Computed values

Formula	Symmetry	System	experimental value	Theory	Remark	θD^el [K]
Sn3Ge4Si3	Cm	-	-	GFN1-xTB (tight binding)	-	275.1
tetragonal CuAl3	No. 123	-	-	PET-OMat-S (machine-learned potential)	-	360.9
tetragonal CrN	No. 139	-	-	GGA-PBE	-	812.5
Cu3Au-type VPt3	-	-	-	r²SCAN	-	349.1
gamma-Ni	-	-	Debye temperature 472 K (resistivity)	GGA-PBEsol	-	520.7
AsPSeTe2	R3m	-	-	DFT-LDA	-	246.5
orthorhombic AlGa2N3	No. 44	-	-	MACE-MPA-0+D3(BJ) (machine-learned potential)	-	658.8
cubic NbN	No. 225	at the lattice parameters of HfN	unstrained NbN (Fm-3m): Debye temperature 363 K (calorimetric, heat capacity)	GGA-PBEsol	-	539.2
monoclinic CuCoOS	No. 8	-	-	PET-OMat-S (machine-learned potential)	-	320.7
SrPbSn2O6	Pmm2	-	-	GGA-PBEsol	-	444.0
rhombohedral InAlS3	No. 148	-	-	GGA-PBEsol	-	368.4
InGa2Al3P6	Pm	-	-	MACE-MPA-0 (machine-learned potential)	-	419.3
hcp Al	No. 194	-	Al (Fm-3m): Debye temperature 420 K (approximate value)	GGA-PBE	-	364.1
ZrMoCN	R3m	-	-	DFT-LDA	-	695.1
cubic MnCoS	No. 216	-	-	DFT-LDA	-	265.2
tetragonal Pb3S2Se	No. 139	-	-	GGA-PBE	-	211.3
cubic BaSnN3	No. 221	-	-	MACE-MPA-0 (machine-learned potential)	-	264.3
monoclinic InGaAlP3	No. 8	-	-	GFN1-xTB (tight binding)	-	356.3
Si-III	-	-	Debye temperature 517 K (polycrystal, calorimetric, low-temperature heat capacity)	r²SCAN	doubtful	649.1
monoclinic In2Ga2NAs3	No. 6	-	-	PET-OMat-S (machine-learned potential)	-	279.1
rhombohedral Al7P3As2Sb2	No. 160	-	-	GGA-PBEsol	-	383.8
InAl5P6	Pmm2	-	-	GFN1-xTB (tight binding)	-	406.0
monoclinic Al5InSb4As2	No. 8	-	-	PET-OMat-S (machine-learned potential)	-	281.5
HfTiCN	P4/mmm	-	-	GGA-PBEsol	-	679.2
monoclinic HfSnTe2Se2	No. 5	-	-	GGA-PBE	-	95.55
tetragonal BSbO4	No. 141	-	-	GGA-PBEsol	-	737.2
Al3NAs2	I-4m2	-	-	PW91	-	451.9
tetragonal K2TaSbO6	No. 123	-	-	GGA-PBEsol	-	632.0
YAlN2	P3m1	-	-	GGA-PBEsol	-	428.9
YScInN3	Imm2	-	-	DFT-LDA	-	591.3
bcc Fe	Im-3m	-	Debye temperature 467 K (bulk Fe, approximate value)	GGA-PBEsol	-	511.1
tetragonal Cu2CdZrSe4	No. 121	-	-	r²SCAN	-	184.5